Calculated properties

IrN (iridium mononitride) (F-43m, #216) | r²SCAN (remark: doubtful: two programs disagree under PBEsol) | n at 589 nm: 2.587 | extinction coefficient at 589 nm: 4.538 | n at 193 nm: 1.031 | extinction coefficient at 193 nm: 1.246
Co2Pt (P-3m1, #164), ε_biax = +2% in the (0001) plane | PBEsol+SOC | computed band gap Eg: 0.00 eV
B4Zr3 (Immm, #71) | GGA-PBEsol | density of electronic states g(E) within roughly 0.2 eV on either side of the Fermi level: 0.472 states/eV per atom
La3Mg4Lu (P4/mmm) | SevenNet-l3i5 (machine-learned potential) | formation enthalpy: -0.09 eV/atom
SrScAgTe3 (Cmcm) | GGA-PBEsol | mean atomic volume: 27.8 Å3/atom
Ca3F2Fe2O5 (I4/mmm, #139) | GGA-PBEsol (remark: doubtful: two programs disagree under PBEsol) | density of electronic states g(E) within roughly 0.4 eV on either side of the Fermi level: 0.406 states/eV per atom
Ta7Ge (Pm-3) | GGA-PBEsol | mean atomic volume: 17.4 Å3/atom
Lu3Ni2Pd (P4/mmm, #123), ε_biax = +1% in the (100) plane | WC | density of electronic states g(E) within roughly 0.2 eV on either side of the Fermi level: 0.625 states/eV per atom
rock-salt ScSe (Fm-3m), -1.5% biaxial strain in the (111) plane | TASK | density of electronic states g(E) within roughly 0.2 eV on either side of the Fermi level: 0.574 states/eV per atom | mean magnitude of the group velocity on the Fermi surface: 6.854 10⁵ m/s
ordered Sc0.5Ga0.5YN2 (Cmmm, #65) | r²SCAN | computed Eg^dir: 1.043 eV
Ag2Al2STe3 (P1), P1 order with 50% unlike pairs | r²SCAN | mean atomic volume: 28.0 Å3/atom
CoCuIn (I4mm, #107), at 4 gigapascals | optB88-vdW | density of electronic states g(E) within roughly 0.2 eV on either side of the Fermi level: 0.665 states/eV per atom | mean magnitude of the group velocity on the Fermi surface: 3.062 10⁵ m/s
GaHfSb2Zr5 (Amm2, #38), ε_biax = -2% in the (001) plane | GGA-PBEsol | density of electronic states g(E) within roughly 0.2 eV on either side of the Fermi level: 0.335 states/eV per atom | energy relative to the unstrained structure: 11.76 meV atom⁻¹ | average in-plane stress (σxx + σyy)/2 (tensile > 0): -4.489 GPa
monoclinic gallium(III) sulfide (Cc, #9), ε_biax = +3.6% in the (001) plane | GGA-PBEsol | computed Eg^dir: 1.647 eV; vs observed: unstrained Ga2S3 (monoclinic, Cc): band gap = 3.05 eV (single crystal, 300 K, thermoreflectance)
In2SnTe (I-42d, #122) | GGA-PBEsol | mean atomic volume: 35.9 Å3/atom
Mg2ZnO3 (I4/mmm), -1% biaxial strain in the (100) plane | GGA-PBEsol | lowest zone-center optical phonon frequency (negative if imaginary): 160.2 1/cm | mean electronic dielectric constant ε∞: 3.810 | isotropically averaged refractive index n(λ → ∞): 1.952